First-principles data

## Al3B2As3Bi2 (space group R3m), under 4 GPa
PET-OMAD-S (machine-learned potential) results
mean atomic volume: 21 Å³/atom

## In2PdNi (space group C2/m)
DFT-r2SCAN results
mean atomic volume: 19 Å³/atom

## ordered W0.5Mo0.5Ge0.5Si1.5 (space group Cm), [100] axis strained uniaxially by +3%
PET-OMat-S (machine-learned potential) results
mean atomic volume: 14 Å³/atom

## Bi2LuO4Cl (space group P4/mmm)
DFT-PBEsol results
mean atomic volume: 16 Å³/atom
experiment: volume = 16.18 Å³/atom (diffraction)